{"formula": "monoclinic GeP", "case": "cell and ions relaxed in r2SCAN+rVV10", "measured": "band gap 0.9 eV", "xc": "CAM-B3LYP", "calculated bandgap energy [eV]": 3.61}
{"formula": "InAlP2", "sg": "I-42d", "xc": "r²SCAN", "cell volume per atom [Å^3/atom]": 22.9}
{"formula": "cubic RbBi2", "sg": "Fd-3m, No. 227", "measured": "a = 9.609 Å (C15)", "xc": "LDA", "lattice parameter a [angstrom]": 9.376}
{"formula": "monoclinic Rb4Ge(P2S6)2", "sg": "C2/c, No. 15", "measured": "volume 27.35 Å³/atom (293 K, diffraction)", "xc": "HSE06", "cell volume per atom [Å^3/atom]": 30.1}